1. RbNb3Se3 in P21/m, monoclinic: r2SCAN ΔH_f -0.95 eV atom⁻¹
2. NiPd3O4 in Pmna, orthorhombic: r2SCAN+U B_0 174 GPa
3. CoAsS in Pmn21, orthorhombic: r2SCAN ΔH_f -0.48 eV atom⁻¹
4. BaCa2Zn4ON4 in R-3m, rhombohedral, (01-18) facet: r2SCAN ionization potential (IP) 2.89 eV
5. DyNi4Cd in F-43m, cubic: r2SCAN, from the optical spectrum ħω_p (Drude) 3.42 eV
6. KBaTlGe in F-43m: r2SCAN shear modulus G 12 GPa, E 31 GPa
7. Sr2CdBi2 in Cmc21, orthorhombic: r2SCAN+rVV10 ΔH_f -0.89 eV atom⁻¹
8. Cs2Si2Te5 in P213, cubic: HSE06 calculated smallest direct band-gap energy E_g,dir 2.20 eV
9. GeSi3 in R-3m: DD-r2SCANH with spin-orbit coupling calculated band gap 1.00 eV
10. Cr3C2N in P-62m, spin-orbit: if heavy: r2SCAN electrical resistivity of a square nanowire 8 nm wide at 300 K (r2SCAN, with any SOC correction) 9.3 μΩ cm
11. Y3Te4 in R-3m, rhombohedral: r2SCAN root-mean-square Fermi speed ⟨v_F²⟩^(1/2) 5.56 10⁵ m/s, plasma energy along the a direction 3.03 eV, intraband plasma frequency for b-axis polarisation 3.03 eV, plasma frequency for light polarized along c 0.79 eV
12. Rb3InAs2 in Ibam, orthorhombic, temperature: 300: Boltzmann equation in r2SCAN+rVV10 mean κ_lat at T = 300 K obtained by solving the phonon Boltzmann equation with r2SCAN force constants 0.73 W/m-K, smallest principal value of the lattice thermal conductivity tensor at 300 K from the Boltzmann transport equation with r²SCAN 0.62 W/m-K, r2SCAN Boltzmann-transport lattice thermal conductivity anisotropy (highest/lowest direction) at 300 K 1.42, mean relative phonon linewidth at 300 K (dispersion-corrected r2SCAN) 3.6 %
13. V2Mn3Fe4Si3 in Imm2, orthorhombic: r2SCAN magnetic moment 0.25 μ_B/atom
14. Hg3Zn4Se7 in P63, hexagonal: r2SCAN V/N 25.4 Å3/atom
15. NaSrCaGeN3 in C2/m: HSE06 calculated smallest direct band-gap energy E_g,dir 3.09 eV
16. BiInO3 in Pbam, orthorhombic, no spin: r2SCANh ΔH_f -1.49 eV atom⁻¹
17. CsInSe2 in C2/c, monoclinic: r2SCAN+rVV10 B_0 24 GPa
18. SrB2O4 in Pbcn: r2SCAN V/N 12.3 Å3/atom; vs expt.: volume 12.26 Å³/atom (293 K, diffraction)
19. YWB4 in Cmmm: r2SCAN ΔH_f -0.63 eV atom⁻¹
20. HfOS in P213, cubic, temperature: 300, carriers: holes, doping: 19: strained cells' stresses (r2SCAN+rVV10) P-wave modulus (AMSET input) 244 GPa
21. InTe in P63/mmc, hexagonal, (10-12) facet: r2SCAN+rVV10 E_vac − E_F 4.41 eV
22. ZnSiAsP in I212121, orthorhombic: r2SCAN a-axis lattice thermal conductivity at 300 K (r2SCAN, phonon BTE) 20.62 W/m-K, κ_ph(300 K) parallel to b from the Peierls–Boltzmann equation at the r²SCAN level 20.12 W/m-K, lattice thermal conductivity along [001] at 300 K obtained by solving the BTE with r2SCAN force constants 19.06 W/m-K, MFP below which phonons contribute 50% of κ_lat at 300 K (r²SCAN, BTE) 302.5 nm, κ_L (avg., isotopically pure, 300 K, r2SCAN-BTE) 20.62 W/m-K, fractional four-phonon contribution to the inverse lifetime of heat-carrying phonons at 300 K from Boltzmann transport theory at the r2SCAN level 6.4 %
23. CsAsO3 in P-421c: r2SCAN D_calc 4.22 g cm⁻³, energy above the convex hull of competing phases 12 meV per atom, cohesion energy 4.08 eV atom⁻¹
24. MgMnPd in P4/nmm, tetragonal: phonons alone in PBEsol, with the spins held in order, at 300 K electron-phonon resistivity ρ_e-ph at T = 300 K 14.78 μΩ cm, electron mean free path due to electron-phonon scattering at 300 K 10.3 nm
25. cubic Laves phase LuCo2, no spin: r2SCAN ΔH_f -0.02 eV atom⁻¹
26. PbGe2Te4 in R-3m, rhombohedral: rev-vdW-DF2 ΔH_f -0.09 eV atom⁻¹
27. K2TlAsTe3 in P213, (110) surface: r2SCAN+rVV10 surface energy σ 0.30 J/m²
28. YTiSbO6 in Pna21, orthorhombic, temperature: 300: r2SCAN lattice thermal conductivity along [001] at 300 K obtained by solving the BTE with r2SCAN force constants 9.78 W/m-K
29. YRu3B2 in P6/mmm, (10-10) surface: r2SCAN+rVV10 surface energy σ 2.66 J/m²
30. YRh3O6 in C2/m, monoclinic: r2SCAN ΔH_f -1.61 eV atom⁻¹
31. KHf2Zr4As3Te6 in Cm, monoclinic: r2SCAN ΔH_f -1.21 eV atom⁻¹
32. TiW3 in Immm, orthorhombic: r2SCAN magnetic moment 0.00 μ_B/atom